At the r²SCAN level, the (011̄2) facet of rhombohedral intermetallic La₃Au₄ (R3̄) shows a surface energy of 0.9 J/m².
At the r2SCAN+rVV10 level, orthorhombic BaZrTe₃ (barium zirconium telluride) (Pnma) shows a density of 6.04 g/cm³, an energy above competing phases of -1 meV/atom and a cohesive energy of 4.60 eV/atom.
At the r2SCAN+rVV10 level, monoclinic KSbP₂S₆ (P2₁) shows a shear modulus of 11 GPa and a Young's modulus of 27 GPa.
According to r2SCAN+rVV10, tetragonal Ta₂Te (tantalum telluride) (P4/nmm) has an exfoliation energy of 32.1 meV/Å² and an exfoliation energy without the dispersion term of 9.96 meV/Å².
According to GGA-PBEsol, cubic intermetallic La₄Pb₃ (I4̄3d) has a formation energy of -0.6 eV per atom. When it is measured, the formation enthalpy is -489.1 kJ/mol (300 K, direct isoperibol calorimetry).
At the r²SCAN level, the (001) facet of orthorhombic perovskite neodymium indate shows a surface energy of 1.3 J/m².
According to r²SCAN, the (010) facet of orthorhombic intermetallic FeCo₆Al₅ (Cmmm) has an adsorption energy of H by r2SCAN of -0.557 eV, an adsorption energy of CO by r2SCAN of -1.96 eV and an adsorption energy of H less that of CO by r2SCAN of 1.41 eV.
At the r²SCAN level, Sr2CeMnO6 (P21/c) shows a density of 5.78 g/cm³, an energy above competing phases of 50 meV/atom and a cohesive energy of 5.79 eV/atom.